Within r²SCAN, AcSbTe (space group Pnma, #62) is found to have a formation enthalpy of -1.47 eV per atom. Within r²SCAN, CaCrP (space group Pnma, #62) is found to have a density ρ of 3.57 g cm⁻³, an E_compound − E_competing phases of 44 meV atom⁻¹ and a cohesive energy of 3.83 eV per atom. Co(OH)2 (space group C2/m, #12) was studied in r2SCAN+rVV10, where its formation enthalpy equals -1.05 eV per atom. In experiments on Co(OH)2 (phase not stated), the formation enthalpy is -539.7 kJ/mol (precipitated). Ni2MoO4 (space group Cmmm, #65) was studied in r2SCAN+U, where its largest site-resolved magnetic moment equals 1.67 μ_B, its magnetization equals 0.00 T and its energy of the lowest non-ferromagnetic order relative to the ferromagnetic state equals -74.3 meV per magnetic atom. Within HSE, NaCuNiF6 (space group R3, #146) is found to have a formation enthalpy of -2.15 eV per atom. Within HSE, NaCaBN2 (space group Cmcm, #63) is found to have a calculated direct gap E_g^dir of 3.29 eV and a density ρ of 2.50 g cm⁻³. Within GGA-PBE, ZrC (space group P63/mmc) is found to have a formation enthalpy of -0.31 eV per atom. When ZrC (B1, Fm-3m) is measured, the formation enthalpy is -181.7 kJ/mol, or -0.9416 eV/atom (298 K). LiYTiO4 (space group Pbcm) was studied in r²SCAN, where its V/N equals 11.4 Å3/atom. ScNiPb (space group P-62m, #189) was studied in r²SCAN, where its magnetization M equals 0.00 μB/atom. Within r2SCAN+rVV10, CaLa2Se4 (space group P4/mmm, #123) is found to have a formation enthalpy of -2.11 eV per atom. Within r2SCAN+rVV10, Li3Cu2Cr5Se10 (space group R3m, #160) is found to have a formation enthalpy of -0.89 eV per atom. IrAgIn4 (space group I4/mcm) was studied in the RPA on formation and cohesion (on PBEsol's orbitals) (remark: from fcc In), where its RPA formation energy equals -0.12 eV per atom. Within r2SCAN+rVV10, HgAs2 (space group C2/m) is found to have a magnetization M of 0.00 μB/atom. Within HSE, CrTiO3 (space group R3c, #161) is found to have a magnetization M of 0.40 μB/atom. Within r2SCAN+rVV10, KBeVO4 (space group P-3m1, #164) is found to have a formation enthalpy of -2.65 eV per atom. B2 MnNi was studied in r²SCAN, where its magnetization M equals 2.40 μB/atom. Ca2MgC6 (space group Cmce, #64) was studied in r²SCAN, where its density ρ equals 2.21 g cm⁻³ and its cohesive energy equals 5.71 eV per atom. HfSnO4 (space group Pnc2, #30) was studied in r2SCANh, where its formation enthalpy equals -2.81 eV per atom. Within r²SCAN, VGa (space group I41/amd, #141) is found to have a calculated bandgap of 0.00 eV. When VGa (phase not stated) is measured, the band gap is 0 eV (a metal, no gap). Within r²SCAN, Rh2In11 (space group Pm, #6) is found to have a formation enthalpy of -0.19 eV per atom. Within GGA-PBE, K2CuSb (space group Cmcm, #63) is found to have a V/N of 33.4 Å3/atom. LiTlZn2Te4 (space group I-42m) was studied in HSE, where its calculated direct gap E_g^dir equals 1.54 eV. Within HSE, KAgF3 (space group Pnma, #62) is found to have a density ρ of 4.07 g cm⁻³. RbPbBiFe2S6 (space group C2/m, #12) was studied in r²SCAN, where its density ρ equals 5.06 g cm⁻³, its E_compound − E_competing phases equals 81 meV atom⁻¹ and its cohesive energy equals 3.65 eV per atom. Gd3N2Br3 (space group P21/m) was studied in r2SCAN+rVV10, where its V/N equals 23.7 Å3/atom. BaAg4TeSe2 (space group P4/mmm, #123) was studied in r2SCAN+rVV10, where its V/N equals 24.4 Å3/atom. Mg4MnS5 (space group I4/mmm, #139) was studied in r²SCAN, where its largest site-resolved magnetic moment equals 4.34 μ_B, its magnetization equals 0.00 T and its energy of the lowest non-ferromagnetic order relative to the ferromagnetic state equals -72 meV per magnetic atom. Within r²SCAN, TaSi2 (space group I4/mmm, #139) is found to have a density ρ of 9.05 g cm⁻³, a cohesive energy of 6.14 eV per atom and a density of states at the Fermi energy of 0.26 per eV per atom. Measurements on TaSi2 (hexagonal, P6222) find a density of 9.14 g/cm³ (theoretical density). yuanjiangite (AuSn) was studied in r2SCAN+rVV10, where its formation enthalpy equals -0.14 eV per atom. When AuSn (P63/mmc) is measured, the formation enthalpy is -30.5 kJ/mol (at 273 K, by metal solution calorimetry). Within r2SCAN+rVV10, BaPbBr4 (space group P321, #150) is found to have a density ρ of 5.89 g cm⁻³, an E_compound − E_competing phases of 18 meV atom⁻¹ and a cohesive energy of 3.66 eV per atom. BaCo2O4 (space group Cmce, #64) was studied in r2SCAN+U, where its V/N equals 15.7 Å3/atom. Within r2SCAN+rVV10, Ba3P14 (space group P-1) is found to have a formation enthalpy of -0.54 eV per atom.